Formula; Space group; Theory; Average volume per atom [Å³ per atom]; experimental value
cadmium iodide; P3̄m1; r2SCAN+rVV10; 36; CdI2 (P3m1): volume 35.47 Å³/atom (diffraction)
BaCdSbCl; P4/nmm; r2SCAN+rVV10; 30; -
U₂Ni₃PtSi₄; P4̄m2; DFT (r2SCAN); 15; -
Sr₈N₄S; F4̄3m; r2SCAN+rVV10; 27; -